{"formula": "CsCl-type TiCo", "case": "-1.5% uniaxial strain along [111]", "xc": "LDA (VWN)", "remark": "doubtful", "density of electronic states g(E) within roughly 0.2 eV on either side of the Fermi level [states/eV per atom]": 1.384, "average band velocity magnitude at EF [10⁵ m/s]": 3.192}
{"formula": "rhombohedral LaAgO2", "sg": "R-3m, rhombohedral", "case": "+2% uniaxial strain along [0001]", "xc": "DFT (PBEsol)", "average lateral strain [%]": -0.644}
{"formula": "rhombohedral RbScPBr", "sg": "R3m, rhombohedral", "xc": "r2SCAN meta-GGA", "ΔHf [eV/atom]": -1.49}
{"formula": "orthorhombic Ru3Co", "sg": "Pmm2, orthorhombic", "xc": "r2SCAN meta-GGA", "ρ [g/cm^3]": 11.67, "mean nearest-neighbour distance [Å]": 2.586, "unit-cell edge length a [Å]": 2.682, "lattice parameter b [Å]": 4.184, "lattice parameter c [Å]": 4.591, "mean distance between the cobalt site and the 12 closest atoms [Å]": 2.625}
{"formula": "CaMnSSe", "sg": "Cm", "case": "-1.6% uniaxial strain along [100]", "xc": "PET-OMat-S (machine-learned potential)", "elastic strain energy [meV/atom]": 1.252, "uniaxial stress (tension positive) [GPa]": -1.192}
{"formula": "tetragonal Cu2InGaSe4", "sg": "I-42m, tetragonal", "xc": "DFT (PBE)", "volume [Å3/atom]": 24.1}
{"formula": "cubic ordered Sn0.25Si0.75C", "sg": "P-43m, cubic", "case": "-3.6% uniaxial strain along [111]", "xc": "GFN1-xTB (tight binding)", "calculated Eg (direct) [eV]": 1.855}
{"formula": "SnSSe", "case": "2D sheet", "xc": "DFT (PBE)", "remark": "doubtful", "E_vac − E_CBM [eV]": 5.34}
{"formula": "cubic Laves phase Be2Ti", "case": "at 9 GPa", "xc": "r2SCAN meta-GGA", "unit-cell edge length a [Å]": 6.298, "ρ [g/cm^3]": 3.505, "mean nearest-neighbour distance [Å]": 2.355, "experiment": "Be2Ti (Cu2Mg type (C15), Fd-3m) at ambient pressure: a = 6.448 Å; Be2Ti (Fd-3m) at ambient pressure: density = 3.23 g/cm³"}
{"formula": "Li5SbO5", "sg": "C2/m", "xc": "r2SCAN meta-GGA", "hole effective mass (harmonic mean over directions) [mₑ]": 1.371}
{"formula": "rhombohedral In2Al3NAs4", "sg": "R3m, rhombohedral", "xc": "PET-MAD-S 1.6 (machine-learned potential)", "volume [Å3/atom]": 22.3}
{"formula": "MnP-type nickel monosilicide", "case": "at 20 GPa", "xc": "DFT (PBE)", "calculated band gap [eV]": 0.00, "experiment": "NiSi (Pnma) at ambient pressure: band gap = 0 eV (metallic, no gap)"}
{"formula": "high quartz (silica)", "case": "+3% biaxial strain in the (10-10) plane", "xc": "DFT (PBE)", "me* [mₑ]": 1.57, "experiment": "SiO2 (amorphous): electron mass = 0.5 m_e (film, tunnelling effective mass, thermally grown thin oxide, Fowler-Nordheim tunnelling)"}
{"formula": "Ca2ScVO6", "sg": "I4/m", "case": "+1% biaxial strain in the (001) plane", "xc": "DFT-LDA", "volume [Å3/atom]": 11.1}
{"formula": "rhombohedral ordered Ga0.5Al0.5Sb", "sg": "R3m, rhombohedral", "xc": "PBEsol+D3(BJ)", "volume [Å3/atom]": 28.0}
{"formula": "Li2TaNbO6", "sg": "R-3", "xc": "TPSS", "me* [mₑ]": 0.62}
{"formula": "Au2As2S3TeSe2", "sg": "Cm", "case": "on the lattice of Ag2As2S3TeSe2", "xc": "DFT (PBE)", "mean nearest-neighbour distance [Å]": 2.409, "mean distance between the gold site and the 5 closest atoms [Å]": 2.791}
{"formula": "tetragonal LaCuAl3", "sg": "I4mm, tetragonal", "xc": "DFT (PBE)", "ΔHf [eV/atom]": -0.49}
{"formula": "trigonal Li3LaPSb", "sg": "P3m1, trigonal", "xc": "SevenNet-0 (machine-learned potential)", "G_VRH [GPa]": 22.75, "modulus of elasticity (Hill average) [GPa]": 59.32, "C11 [GPa]": 91.17, "C12 [GPa]": 30.52, "C13 [GPa]": 31.71, "C33 [GPa]": 82.93}
{"formula": "hexagonal PbTaTe3", "sg": "P63/mmc, hexagonal", "case": "at 3 GPa", "xc": "DFT (PBE)", "calculated band gap [eV]": 0.00}
{"formula": "B2 CoFe", "sg": "Pm-3m, cubic", "case": "-2.4% biaxial strain in the (001) plane", "xc": "DFT (PBEsol)", "density of electronic states g(E) within roughly 0.2 eV on either side of the Fermi level [states/eV per atom]": 0.790, "average band velocity magnitude at EF [10⁵ m/s]": 3.564, "spin polarization near the Fermi level [%]": -62.26, "maximum site-projected spin moment [Bohr magnetons]": 2.658, "⟨σ∥⟩ (tension positive) [GPa]": -5.638, "experiment": "unstrained CoFe (CuZn type, Pm-3m): ordered moment = 3 μB (for Fe, ordered state)"}
{"formula": "InAuO", "sg": "Cmme", "xc": "DFT (PBE)", "unit-cell edge length a [Å]": 6.406, "lattice parameter b [Å]": 8.476, "lattice parameter c [Å]": 4.772, "ρ [g/cm^3]": 8.404, "mean nearest-neighbour distance [Å]": 2.156, "minimum distance from In to its nearest neighbors [Å]": 2.403}
{"formula": "cubic perovskite SrNbO3", "sg": "Pm-3m, cubic", "case": "-0.75% biaxial strain in the (110) plane", "xc": "SevenNet-l3i5 (machine-learned potential)", "volume [Å3/atom]": 13.6, "experiment": "unstrained SrNbO3 (Pnma): volume = 13.07 Å³/atom (diffraction)"}
{"formula": "LiAgF2", "sg": "P4/mmm", "xc": "SevenNet-0 (machine-learned potential)", "ΔHf [eV/atom]": -1.78}